Calculated properties

crystal	symmetry	case	method	result	measured
trigonal VCrGaC	P-3m1	-	MACE-MPA-0 (machine-learned potential)	energy relative to the P63mc order -8.027 meV/atom	-
NiAs-type IrSn	P63/mmc	at 6 GPa	sX-LDA	density of states within about 0.2 eV of the Fermi level 0.288 states/eV per atom; mean Fermi velocity 9.970 10⁵ m/s	-
trigonal Ru4IrCo	P3m1	ε = -2.4% along [11-20], all other strain components zero	vdW-DF2	magnetic moment 0.2 μB/atom	-
A15 Nb3Te	-	-	HSE	density of states within about 0.2 eV of the Fermi level 0.427 states/eV per atom	-
rhombohedral In7NAs3Sb3	R3m	-	GGA-PBEsol	theoretical band gap 0.0 eV	-
tetragonal NbRu2Al	P4/mmm	(100) plane strained biaxially by -1%	r²SCAN	volume 14 Å³/atom	unstrained NbRu2Al (Fm-3m): volume 14.43 Å³/atom (diffraction)
Ca5Au4Mg	P4/mmm	-	SevenNet-0 (machine-learned potential)	formation energy -0.7 eV/atom	-
orthorhombic ordered Sn0.25Ge0.75S	Pmmm	external pressure of 0.5 GPa	DFT-LDA	theoretical band gap 0.0 eV	Sn0.25Ge0.75S (Pnma): band gap 1.4 eV (nanostructure, diffuse reflectance)